{"formula": "SrSn₃Sb₄", "sg": "Pnma, No. 62", "xc": "r²SCAN+rVV10", "V/N [Å^3/atom]": 32.1}
{"formula": "Ba₂BN₂Cl", "sg": "R3̄m, No. 166", "xc": "r²SCAN", "V/N [Å^3/atom]": 24.4}
{"formula": "La2AgAl7", "sg": "P4mm", "xc": "r²SCAN", "V/N [Å^3/atom]": 21.1}
{"formula": "ZnPd₂Se₃", "sg": "P3̄m1, No. 164", "xc": "r²SCAN", "V/N [Å^3/atom]": 19.5}
{"formula": "α-HfNI", "xc": "r²SCAN+rVV10", "V/N [Å^3/atom]": 23.7}
{"formula": "MgPdGa", "sg": "P-6m2", "xc": "r²SCAN", "V/N [Å^3/atom]": 16.4}
{"formula": "La₂NpN₄", "sg": "Pbam, No. 55", "xc": "r²SCAN", "V/N [Å^3/atom]": 16.0}
{"formula": "Ag₂CuPuCl₈", "sg": "P1̄, No. 2", "xc": "r²SCAN+rVV10", "V/N [Å^3/atom]": 23.9}
{"formula": "SmRh₂Ge₂", "sg": "I4/mmm, No. 139", "xc": "r²SCAN", "V/N [Å^3/atom]": 17.8}
{"formula": "V₆C₂N", "sg": "P3̄1m, No. 162", "xc": "r²SCAN", "V/N [Å^3/atom]": 10.6}
{"formula": "Zr₁₂Al₃Sb", "sg": "Pmmm, No. 47", "xc": "r²SCAN", "V/N [Å^3/atom]": 21.5}
{"formula": "Sr₃Co₄Si₄", "sg": "I4̄3m, No. 217", "xc": "r²SCAN", "V/N [Å^3/atom]": 17.9}
{"formula": "Ni2RhIr2", "sg": "P-3m1", "xc": "r²SCAN", "V/N [Å^3/atom]": 12.9}
{"formula": "CaSnP", "sg": "P4/nmm", "xc": "r²SCAN+rVV10", "V/N [Å^3/atom]": 25.3}
{"formula": "FeRhSb₄", "sg": "P1̄, No. 2", "xc": "r²SCAN", "V/N [Å^3/atom]": 21.7}
{"formula": "NiTe₂Br", "sg": "R3̄m, No. 166", "xc": "r²SCAN", "V/N [Å^3/atom]": 24.2}
{"formula": "Cs₂ZnBr₄", "sg": "P2₁/m, No. 11", "xc": "r²SCAN+rVV10", "V/N [Å^3/atom]": 36.9, "measured": "Cs2ZnBr4 (Pnma): volume = 38.24 Å³/atom (diffraction)"}
{"formula": "Mg₃Ti₂Al₁₈", "sg": "Fd3̄m, No. 227", "xc": "r²SCAN", "V/N [Å^3/atom]": 17.1}
{"formula": "V2RuPt", "sg": "Cmmm", "xc": "r²SCAN", "V/N [Å^3/atom]": 13.8}
{"formula": "V₂WBr₁₂", "sg": "C2/m, No. 12", "xc": "r²SCAN+U+rVV10", "V/N [Å^3/atom]": 28.5}
{"formula": "P2N7H12Br", "sg": "P-1", "xc": "r²SCAN+rVV10", "V/N [Å^3/atom]": 9.7}
{"formula": "RbTl₂TcBr₈", "sg": "P2/m, No. 10", "xc": "r²SCAN+rVV10", "V/N [Å^3/atom]": 32.9}
{"formula": "CoNi4Al5", "sg": "P4/mmm", "xc": "r²SCAN", "V/N [Å^3/atom]": 11.7}
{"formula": "Sn₂(PO₄)₂(SO₄)", "sg": "Cc, No. 9", "xc": "r²SCAN", "V/N [Å^3/atom]": 13.9}
{"formula": "ZnGa₃", "sg": "Pm3̄m, No. 221", "xc": "r²SCAN", "V/N [Å^3/atom]": 16.9}
{"formula": "CuMoO₄", "sg": "P2/c, No. 13", "xc": "r²SCAN+U", "V/N [Å^3/atom]": 10.9, "measured": "CuMoO4 (P-1): volume = 12.68 Å³/atom (diffraction)"}
{"formula": "YPdAl", "sg": "Pnma, No. 62", "xc": "r²SCAN", "V/N [Å^3/atom]": 19.8}
{"formula": "KSn₃Cl₇", "sg": "C2/m, No. 12", "xc": "r²SCAN+rVV10", "V/N [Å^3/atom]": 27.9}
{"formula": "Gd₂(C₂O₄)(HPO₃)₂·4H₂O", "sg": "P1̄, No. 2", "xc": "r²SCAN", "V/N [Å^3/atom]": 10.7, "measured": "volume = 10.83 Å³/atom (296 K, diffraction)"}
{"formula": "CeIrAlH₂", "sg": "P6₃/mmc, No. 194", "xc": "r²SCAN", "V/N [Å^3/atom]": 13.9}
{"formula": "C₆H₁₁NO₃", "sg": "P2₁, No. 4", "xc": "r²SCAN+rVV10", "V/N [Å^3/atom]": 7.7, "measured": "volume = 8.02 Å³/atom (120 K, diffraction)"}
{"formula": "C13H9CdNO4", "sg": "C2/c", "xc": "r²SCAN+rVV10", "V/N [Å^3/atom]": 10.8}